Computed values

Task: estimate the MACE-MPA-0 (machine-learned potential) result for HfO9Sr3Ta2 in P-3m1.
Answer: modulus of rigidity (Hill average) 72.07 GPa, E_Hill 189.1 GPa, c11 256.2 GPa, c12 111.1 GPa, c13 132.9 GPa and c33 240.2 GPa

Q: What does HSE06 give for CuLuTe2 in R-3m?
A: The average volume per atom is 26.2 Å³/atom.

Task: estimate the HISS result for AgNi2Sc4Zn in R-3m.
Answer: electronic DOS in a window of about ±0.2 eV centered on the Fermi energy 0.513 states/eV per atom

Task: estimate the AM05 result for NbNi7 in P-6m2.
Answer: electronic DOS in a window of about ±0.2 eV centered on the Fermi energy 1.393 states/eV per atom

Q: What does PBEsol give for CdSiCl6 in R-3?
A: The bulk modulus B is 32 GPa.

Q: What does TM give for FeSc2Si2 in Immm?
A: The electronic DOS in a window of about ±0.2 eV centered on the Fermi energy is 0.623 states/eV per atom.

Q: What does HSE06 give for NiAs-type SV in P6_3/mmc (10 GPa)?
A: The electronic DOS in a window of about ±0.2 eV centered on the Fermi energy is 0.529 states/eV per atom and the avg. Fermi velocity v_F is 5.450 10⁵ m/s.

Task: estimate the r²SCAN result for YbB12 in Fm-3m (on the lattice of PuB12) (remark: without LO-TO splitting).
Answer: top zone-centre optical mode 1057 cm-1

Q: What does PBEsol give for Ti3CrN2 in Imma?
A: The electronic DOS in a window of about ±0.4 eV centered on the Fermi energy is 0.714 states/eV per atom, the spin polarization near E_F is 12.72 % and the maximum local spin moment is 0.752 μ_B.

Q: What does BEEF-vdW give for I3Mn in P6_3/mcm (up-up-down-down spin configuration)?
A: The electronic DOS in a window of about ±0.4 eV centered on the Fermi energy is 0.788 states/eV per atom, the maximum local spin moment is 3.857 μ_B and the energy relative to the ferromagnetically initialized state is 19.07 meV per Mn atom.

Task: estimate the r2SCAN+SOC result for GaN2Ti3 in P6_3/mmc.
Answer: electronic DOS in a window of about ±0.4 eV centered on the Fermi energy 0.469 states/eV per atom

Q: What does PET-OMat-S (machine-learned potential) give for CaCl6Mn in R-3 (remark: without LO-TO splitting)?
A: The top zone-centre optical mode is 298 cm-1.

Task: estimate the rVV10 result for H22N2O6P2Si6 in P2_1/c.
Answer: modulus of rigidity (Hill average) 5.61 GPa, E_Hill 14.29 GPa and Hill-averaged Poisson ratio 0.272

Task: estimate the EAM (force field) result for Al2Ti in I4_1/amd.
Answer: average volume per atom 16.6 Å³/atom
Measurements on Al2Ti (Cmmm) find a volume of 16.09 Å³/atom (diffraction).

Q: What does LDA give for CsRbSn2O3 in R-3m?
A: The Debye characteristic temperature from elastic data is 249.1 K.

Q: What does HSE06 give for YGeTaO6 in P-31m?
A: The theoretical band gap is 4.42 eV.